First-principles data

r2SCAN gives hexagonal BeHf5Ge3 [P6_3/mcm, No. 193] a calculated bandgap of 0.00 eV. r2SCAN predicts that Li4SrEuPb2 [R-3m] has a bulk modulus B_0 of 31 GPa. When BiNaO3 (R-3) is measured, the band gap is 2.62 eV. HSE06 predicts that cubic BiNaO3 [Fd-3m, No. 227] has a calculated bandgap of 1.32 eV. r2SCAN gives GdSi3 [Pm-3m] a magnetization M of 0.00 μB/atom. PBE gives inverse Heusler AlMnTi2 a cell volume per atom of 15.2 A^3/atom. Experimentally, PbCsCl3 (cubic perovskite, Pm-3m) has a density of 4.168 g/cm³ (323 K, X-ray). r2SCAN+rVV10 predicts that triclinic PbCsCl3 [P-1, No. 2] has a density ρ of 4.38 g cm⁻³, an energy relative to competing phases of 35 meV per atom and an atomisation energy per atom of 3.36 eV per atom. Experimentally, BaSO4 (Pnma) has a volume of 14.45 Å³/atom (diffraction). PBE predicts that tetragonal BaSO4 [I4_1/amd, No. 141] has a cell volume per atom of 16.7 A^3/atom. r2SCAN+rVV10 gives monoclinic Co2Rb2O5 [C2/m, No. 12] a magnetization M of 0.00 μB/atom. HSE06 gives Cs2LiGaF6 [P-3m1] a calculated direct band gap of 9.00 eV. r2SCAN predicts that tetragonal Fe2CdS4 [I-42m, No. 121] has a maximum magnetic moment on an individual atom of 3.44 Bohr magnetons, a magnetization of 0.00 T and an energy by which FM order is favored over the best competing order of -474 meV per magnetic atom. r2SCAN+rVV10 predicts that Cu2OsBr6 [R-3] has a formation energy from the elements of -0.27 eV per atom. PBE predicts that trigonal InLuBaBr6 [P-31c, No. 163] has a cell volume per atom of 39.8 A^3/atom.